Ru₄GeSi₃ (space group Pm) by GGA-PBE -> volume per atom 14.1 Å^3/atom
rock-salt CaSe (space group Fm3̄m) by GGA-PBE -> volume per atom 26.5 Å^3/atom
NbZr2O6 (space group P-3m1) by MACE-MPA-0 (machine-learned potential) -> volume per atom 11.1 Å^3/atom
ZrCo₂ (space group Fd3̄m) by PET-OMat-S (machine-learned potential) -> volume per atom 13.7 Å^3/atom [expt.: volume = 13.89 Å³/atom (diffraction)]
alpha-V₂O₅ (space group Pmmn) by GGA-PBE -> volume per atom 13.3 Å^3/atom [expt.: volume = 12.65 Å³/atom (diffraction)]
MnNiZn₂Te₄ (space group Pmm2) by PET-OMat-S (machine-learned potential) -> volume per atom 28.2 Å^3/atom
Ruddlesden–Popper Sr₄V₃O₁₀, -1% (001) biaxial strain by GGA-PBE -> volume per atom 12.2 Å^3/atom
GaBP2 (space group P-4m2) by GGA-PBE -> volume per atom 15.9 Å^3/atom
FeCoB (space group Amm2), -3% uniaxial strain along [100] by GGA-PBE -> volume per atom 8.7 Å^3/atom
GaPb₃ (space group P6₃/mmc), +2% (0001) biaxial strain by SCAN -> volume per atom 28.8 Å^3/atom
CrSbO₃ (space group R3c) by PBE+U -> volume per atom 12.8 Å^3/atom
In2GaAlO6 (space group Cm) by SevenNet-0 (machine-learned potential) -> volume per atom 12.3 Å^3/atom
Ru₂FeNi (space group C2/m), -1.2% (001) biaxial strain by GGA-PBEsol -> volume per atom 12.0 Å^3/atom
H₂Mg₂SiO₅ (space group Imm2) by GGA-PBEsol -> volume per atom 11.6 Å^3/atom
Sr₂TiNbO₆ (space group P4/mmm), +0.8% (110) biaxial strain by PET-OMat-S (machine-learned potential) -> volume per atom 13.2 Å^3/atom
HfTiO₄ (space group P4̄m2), at p = 6 GPa by PET-MAD-S 1.6 (machine-learned potential) -> volume per atom 10.2 Å^3/atom